First-principles data

According to DFT (PBEsol), Ag2AlBS4 (space group I-4) (+1.5% biaxial strain in the (001) plane) has a volume of 18.3 Å³ per atom.

According to DFT (r2SCAN), tetragonal ZrTiPt2Si2 (space group P-4m2) ((001) plane strained biaxially by -4.5%) has a volume of 17.3 Å³ per atom.

According to rVV10, trigonal Zr3S4Te2 (space group P3m1) has a volume of 25.8 Å³ per atom.

At the DFT (r2SCAN) level, Ga4In2PSb5 (space group P3m1) (-2.4% biaxial strain in the (11-20) plane) shows a volume of 28.5 Å³ per atom.

At the MACE-MPA-0 (machine-learned potential) level, rhombohedral LaZrAs2 (space group R-3m) shows a volume of 24.3 Å³ per atom.

At the vdW-DF2 level, triclinic HgSc2SeTe3 (space group P1) shows a volume of 38.8 Å³ per atom.

According to HSEsol, trigonal BaSi2 (space group P-3m1) has a volume of 24.7 Å³ per atom. Experiment gives it a volume of 25.20 Å³/atom (diffraction).

According to DFT (PBEsol), trigonal CsYSnCl6 (space group P312) has a volume of 36.7 Å³ per atom.

According to DFT (PBEsol), triclinic LiICl (space group P1) has a volume of 30.8 Å³ per atom.

At the DFT (PBEsol) level, AlSiP (space group R3m) (+2.25% biaxial strain in the (11-20) plane) shows a volume of 21.0 Å³ per atom.

At the DFT (r2SCAN) level, Mg3Sn3S4Se2 (space group P3m1) shows a volume of 22.0 Å³ per atom.

At the DFT (PBEsol) level, orthorhombic SnCd2ZnO4 (space group Imma) shows a volume of 13.2 Å³ per atom.

At the DFT (r2SCAN) level, Ca2AuN (space group R3m) shows a volume of 20.2 Å³ per atom. When Ca2AuN (Cmcm) is measured, the volume is 19.89 Å³/atom (diffraction).

According to DFT (r2SCAN), orthorhombic Sc3Sb2Se (space group Immm) has a volume of 23.8 Å³ per atom.

According to WC, tetragonal Na2AlGaSe4 (space group I-42m) has a volume of 22.4 Å³ per atom.

According to DFT (PBEsol), TiCoAl (space group I4mm) (-0.5% uniaxial strain along [001]) has a volume of 13.2 Å³ per atom.

According to r2SCAN+rVV10, orthorhombic HfZrCoNi (space group Amm2) ((001) plane strained biaxially by -1%) has a volume of 15.7 Å³ per atom.

At the GFN1-xTB (tight binding) level, tetragonal SnSi2Ge3 (space group I-4m2) (-2% axial strain in the [001] direction) shows a volume of 24.4 Å³ per atom.

According to HISS, tetragonal Hf4PtAg (space group P4/mmm) has a volume of 20.1 Å³ per atom.

At the DFT (PBEsol) level, half-Heusler titanium cobalt antimonide (space group F-43m) (-2% axial strain in the [110] direction) shows a volume of 16.3 Å³ per atom.

According to hybrid DFT (HSE06), rhombohedral In5N4P (space group R3m) (-0.75% axial strain in the [0001] direction) has a volume of 17.1 Å³ per atom.

According to r2SCAN+rVV10, Ru3Ni (space group P-6m2) has a volume of 12.8 Å³ per atom.

According to PET-OMat-S (machine-learned potential), Fe8In (space group I4/mmm) has a volume of 12.5 Å³ per atom.

According to PET-MAD-S 1.6 (machine-learned potential), orthorhombic Ge2SiC (space group Pmm2) (remark: doubtful: it relaxed to a cell whose proportions differ from the given one's by over 8%) has a volume of 15.9 Å³ per atom.